Simulation summary

According to r²SCAN, at 0 K, by one route, BiO3Y (space group R3c) has a spontaneous polarisation of 113.3 μC/cm².

At the r²SCAN with the coupling to phonons level, anti-CdI2-type dititanium monoxide shows a Sommerfeld coefficient γ in r2SCAN, with any correction for spin-orbit coupling of 2.72 mJ/(mol K²).

According to DFT-r2SCAN, AgMnInTe3 (space group I-42d) has a volume of 33.1 Å³/atom.

At the DFT-r2SCAN level, Ga2Ni6Tb3 (space group Im-3m) shows a bulk modulus of 109 GPa.

According to r²SCANh, NaNbO2 (space group P63/mmc) has a static permittivity of 10.4.

At the r²SCAN+rVV10 level, Bi7O18Ta3 (space group P1) shows a net moment of 0.00 μB/atom.

At the DFT-r2SCAN level, AgGaSe3Zn (space group Cm) shows a lattice thermal conductivity along a at 300 K by the Boltzmann equation in r2SCAN of 1.91 W/(m K), a lattice thermal conductivity along b at 300 K by the Boltzmann equation in r2SCAN of 2.68 W/(m K), a lattice thermal conductivity along c at 300 K by the Boltzmann equation in r2SCAN of 1.89 W/(m K), a free path beyond which half of the heat is carried at 300 K by the Boltzmann equation in r2SCAN of 53.1 nm, a mean lattice thermal conductivity with one isotope of each element at 300 K by the Boltzmann equation in r2SCAN of 2.19 W/(m K) and a share of the heat-carrying phonons' scattering that is by four-phonon collisions at 300 K by the Boltzmann equation in r2SCAN of 29.4 %.

At the DFT-r2SCAN level, YWN2 (space group Pnma) shows a shear modulus of 160 GPa and a Young's modulus of 394 GPa.

According to DFT-r2SCAN, FOTm (space group P21/c) has a density of 8.49 g/cm³ and an energy above competing phases of -24 meV/atom. In the lab, FOTm (phase not stated) shows a density of 8.93 g/cm³.

According to DFT-HSE06, KLiP2O6 (space group C2/c) has a calculated band gap of 7.31 eV.

According to anisotropic Eliashberg theory in r²SCAN, Al2C3Zr5 (space group R-3m) has a superconducting temperature by anisotropic Eliashberg theory in r2SCAN of 0.7 K.

At the DFT-r2SCAN level, In2O7V2 (space group C2/m) (remark: the magnetic order is undecided) shows a net moment of 0.18 μB/atom.

At the DFT-r2SCAN level, In2LaNi2 (space group C2/m) shows a volume of 20.5 Å³/atom.

According to DFT-r2SCAN, MgSb4Se7 (space group P-3m1) has a calculated band gap of 0.52 eV.

According to DFT-r2SCAN, CaCd2Mg4 (space group P42/mnm) has a volume of 24.5 Å³/atom.

According to r²SCAN+rVV10, AsHgP (space group R3m) has a bulk modulus of 30 GPa.

At the r²SCAN+rVV10 level, Rb2PaF7 (space group C2/c) shows a bulk modulus of 45 GPa.

At the DFT-r2SCAN level, the (107) surface plane of Mo2Nb3Ta2 (space group I4mm) shows a surface energy of 2.57 J/m2.

At the DFT-r2SCAN level, Cu2MnSe4 (space group Imma) shows a density of 5.98 g/cm³, an energy above competing phases of 51 meV/atom, a cohesive energy of 3.38 eV/atom and a states at Fermi level of 0.49 per eV per atom.

According to r²SCAN with independent particles and HSE06's gap, at long wavelengths, tellurium(IV) oxide (space group P212121) has a long-wave birefringence by independent particles of 0.099 and a long-wave refractive index by independent particles of 2.23. Experiment gives TeO2 (paratellurite, P41212) a refractive index of 2.41 (single crystal). Experiment gives TeO2 (tellurite, Pbca) a size of the birefringence of 0.35 (single crystal, at 671 nm).

At the r²SCAN+rVV10 level, GeSe4Zn2 (space group I-4) shows a calculated band gap of 1.50 eV.

According to r²SCAN+rVV10, Reuss's bound at 300 K, SbSiTe3 (space group R-3) has a Reuss bulk modulus at 300 K by r2SCAN of 19.2 GPa.

At the r²SCAN+rVV10 level, cerium monoxide (space group Fm-3m) shows a net moment of 0.00 μB/atom.

At the DFT-PBEsol level, O4Sn2Ti (space group P42/mbc) shows a volume of 15.2 Å³/atom.

According to DFT-r2SCAN, As2CdK4 (space group R-3m) has a net moment of 0.00 μB/atom.

According to Boltzmann equation in r²SCAN, rhombohedral lanthanum aluminium oxide (space group R-3c) has a share of the lattice thermal conductivity that is tunnelling between modes at 300 K by the Boltzmann equation in r2SCAN of 8.00 %, a ratio of the best direction's lattice thermal conductivity to the worst's at 300 K by the Boltzmann equation in r2SCAN of 1.25, a lattice thermal conductivity in its worst direction at 300 K by the Boltzmann equation in r2SCAN of 9.01 W/(m K), a mean width of the phonons, as a share of their frequency, at 300 K by the Boltzmann equation in r2SCAN of 2.10 % and a mean lattice thermal conductivity in r2SCAN at 300 K of 9.76 W/(m K). Experimentally, it has a thermal conductivity of 9 W/(m K) (295 K).

At the DFT-r2SCAN level, B2CEu2Os2 (space group C2/m) shows a net moment of 0.00 μB/atom.

At the DFT-HSE06 level, murdochite-type Mg6MnO8 (remark: without scattering by spins) shows a lattice thermal conductivity along a at 300 K by the Boltzmann equation in HSE06 of 15.51 W/(m K), a lattice thermal conductivity along b at 300 K by the Boltzmann equation in HSE06 of 15.51 W/(m K), a lattice thermal conductivity along c at 300 K by the Boltzmann equation in HSE06 of 15.51 W/(m K), a mean lattice thermal conductivity with one isotope of each element at 300 K by the Boltzmann equation in HSE06 of 15.91 W/(m K) and a lattice thermal conductivity in its best direction at 300 K by the Boltzmann equation in HSE06 of 15.51 W/(m K).

According to DFT-r2SCAN, barium metatantalate (space group Cmcm) has a density of 8.03 g/cm³, an energy above competing phases of -45 meV/atom and a cohesive energy of 7.17 eV/atom. Experimentally, BaTa2O6 (hexagonal, P6/mmm) has a density of 7.65 g/cm³ (experimental density).

At the r²SCAN+rVV10 level, the (121) surface of Mg2SnSe4 (space group Pnma) shows a surface energy of 0.52 J/m2.

At the DFT-PBEsol level, La2ZnSnBi3 (space group P-4m2) shows a shear modulus of 29 GPa and a Young's modulus of 75 GPa.

At the DFT-HSE06 level, ordered Mg0.25Hg0.5Zn0.25Te (space group I-4) shows a calculated least direct gap of 1.33 eV and a calculated band gap with spin-orbit coupling of 1.04 eV.